Simulation summary

With DFT-PBE, we obtain for a slab model of the (010) surface of iron diantimonide (around 10 angstroms thick, outermost antimony swapped out for arsenic) a magnetic moment per atom of 0.5 μ_B/atom.
With DFT-PBEsol, we obtain for the N₃NbTa₂(010) surface (Imm2) (slab thickness = 9.0 Å) an electron work function of 4.6 eV.
Calculations on a (111) film of PdAu3 (about 9 Å thick, with Cu for the outermost Au) with DFT-PBEsol yield a theoretical Eg of 0.0 eV.
With SevenNet-l3i5 (machine-learned potential), we obtain for the AlLaNiSb(100) surface (Pmn2₁) (slab thickness = 4.2 Å) a γ_surf of 0.6 J/m².
Calculations on BiGe₂Sb₃Te₈ (Pm) with rev-vdW-DF2 yield a lattice parameter a of 7.457 angstrom, a lattice parameter b of 4.295 angstrom, a cell length c of 14.04 angstrom, a crystallographic density Dx of 6.534 g/cm^3, an avg. NN distance rNN of 2.984 angstrom and a β (conventional cell) of 100.3 deg.
Calculations on silver gallium oxide (P3m1) with SevenNet-0 (machine-learned potential) yield a volume per atom of 14 A^3/atom. Experiment gives AgGaO2 (Pna21) a volume of 13.59 Å³/atom (293 K, diffraction).
Calculations on Al₂As₆Ga₅P (R3m) with DFT-PBE yield a lattice parameter a of 4.035 angstrom and a cell length c of 69.18 angstrom.
With DFT-r2SCAN, we obtain for a substitutional Au impurity at the Pd site in NiAs-type palladium monotelluride (site fraction 1/16) a N(E) within ~0.4 eV of EF of 0.500 states/eV per atom.